At the DFT (LDA) level, trigonal MgCd2S3 [P3m1] (ε_biax = -1% in the (0001) plane) shows an energy relative to the unstrained structure of 1.446 meV atom⁻¹ and a half-trace of the in-plane stress tensor (compression negative) of -1.010 GPa.
According to DFT (r2SCAN), tetragonal ordered InAs0.8Sb0.2 [I-4] (+2.4% [001]/[110] shear strain) (remark: doubtful: the gap is so narrow that the bands may be crossed or inverted) has a calculated VBM–CBM gap of 0.0 eV.
At the DFT (r2SCAN) level, tetragonal Au4Si [I-42m] shows a formation energy of 0.0 eV atom⁻¹.
According to PET-OMat-S (machine-learned potential), hexagonal Ta4InGeN2 [P-6m2] (remark: without LO-TO splitting) has an ω_max(Γ) of 519 cm-1.
At the DFT-PBEsol level, trigonal ordered Mg0.5Hg0.5S [P3m1] (remark: without LO-TO splitting) shows an ω_max(Γ) of 329 cm-1.
According to SevenNet-0 (machine-learned potential), rhombohedral SrZnO2 [R-3m] has an atomic volume of 20 Å^3/atom. Experimentally, SrZnO2 (Pnma) has a volume of 13.90 Å³/atom (diffraction).
According to DFT (r2SCAN), monoclinic CaTa2O6 [C2/m] has an electron band mass of 1.22 m_0.
According to DFT (LDA), antiperovskite Ca3SnO [Pm-3m] (ε_biax = +2.25% in the (110) plane) (remark: without LO-TO splitting) has an ω_max(Γ) of 305 cm-1.
According to DFT (r2SCAN), tetragonal Si7C [P-4m2] (pressurized to 15 GPa) has an atomic volume of 16 Å^3/atom.
According to r2SCAN+SOC, monoclinic MgCdZn2S4 [Cm] ((001) plane strained biaxially by +2.4%, remaining dimensions unchanged) has an energy relative to the unstrained structure of 11.25 meV atom⁻¹ and a half-trace of the in-plane stress tensor (compression negative) of 3.302 GPa.
At the optB86b-vdW level, tetragonal LaHf2Ni [P4/mmm] shows a calculated VBM–CBM gap of 0.0 eV.
According to HISS, monoclinic Sr6S5 [C2/m] (lattice parameters set to Ca6S5 values) has a calculated VBM–CBM gap of 0.5 eV.
At the PET-OMat-S (machine-learned potential) level, RhNiIn2 [Fm-3m] (remark: without LO-TO splitting) shows an ω_max(Γ) of 165 cm-1.
At the DFT (LDA) level, trigonal Sr2TeCl2 [P-3m1] shows an atomic volume of 29 Å^3/atom.
According to DFT (r2SCAN), monoclinic MgZn2Se3 [Cm] has a mean nearest-neighbour (NN) distance of magnesium for a coordination number of 4 of 2.549 Å and a mean nearest-neighbour (NN) distance of zinc for a coordination number of 4 of 2.469 Å.
At the DFT-PBEsol level, rhombohedral Rb2AuH [R-3m] shows a Debye temperature derived from elastic moduli of 113.5 K.
At the SevenNet-l3i5 (machine-learned potential) level, V4NiPd [Cmmm] (-3% biaxial strain in the (001) plane) shows an atomic volume of 13 Å^3/atom.
According to DFT-PBEsol, CaLaPdZn2 [Imm2] (+1.2% biaxial strain in the (100) plane) has an atomic volume of 22 Å^3/atom.
According to HSE06+D3, CaClI [C2/m] (+1.5% uniaxial strain along [001]) has a min. optical phonon freq. at Γ (imag. as negative) of 44.08 cm-1.
At the hybrid DFT (HSE06) level, rhombohedral Li3SbS3Te [R3m] (remark: doubtful: it includes the strain energy of another functional's geometry) shows a formation energy of -0.8 eV atom⁻¹.
At the DFT (r2SCAN) level, trigonal ordered Mg0.5Hg0.5Te [P3m1] shows a calculated VBM–CBM gap of 0.6 eV.
According to hybrid DFT (HSE06), cubic SrAuBi [F-43m] has an atomic volume of 30 Å^3/atom. Experiment gives SrAuBi (P63/mmc) a volume of 28.80 Å³/atom (diffraction).
According to HISS, wurtzite ZnO [P63mc] has a min. optical phonon freq. at Γ (imag. as negative) of 103.8 cm-1.
At the LDA (VWN) level, cubic Mo6PtRh [Pm-3] shows an average DOS within approximately ±0.2 eV of the Fermi level of 1.177 states/eV per atom.
At the Stillinger-Weber (force field) level, monoclinic Cd2Hg2SeSTe2 [Pm] shows a Voigt–Reuss–Hill shear modulus of 20.01 GPa, an E_VRH of 52.83 GPa, a highest Gamma-point phonon wavenumber of the calculated cell of 332.2 cm-1, an excess enthalpy over a mechanical mixture of Pm CdHgSeTe and Pm CdHgSTe of -2.530 meV atom⁻¹, a ν_H of 0.320 and a longitudinal acoustic velocity (polycrystalline average) of 3.312 km/s.
According to WC, CaMgPd2Ge2 [P-3m1] has an average DOS within approximately ±0.2 eV of the Fermi level of 0.430 states/eV per atom.
At the DFT (r2SCAN) level, rhombohedral Sr3VAsO8 [R3m] shows an atomic volume of 14 Å^3/atom.
According to r2SCANh, tetragonal Au2ZnGeS4 [I-42m] (lattice parameters set to Ag2ZnGeS4 values) has a calculated smallest direct gap of 0.656 eV.
According to sX-LDA, rhombohedral MgZrN2 [R-3m] (pressurized to 5 GPa) has a calculated VBM–CBM gap of 1.7 eV.
According to DFT (LDA), AuCd-type NbPt has a formation energy of -0.7 eV atom⁻¹.
According to vdW-DF3-opt1, tetragonal WAg2Cu [I4/mmm] (lattice parameters set to WRh2Cu values) has an average DOS within approximately ±0.2 eV of the Fermi level of 0.730 states/eV per atom and an average Fermi velocity of 2.871 10⁵ m/s.
According to PET-OMAD-S (machine-learned potential), orthorhombic SiC [Pnnm] has a Debye temperature derived from elastic moduli of 1044 K. In experiments on SiC (phase not stated), the Debye temperature is 1200 K (298 K).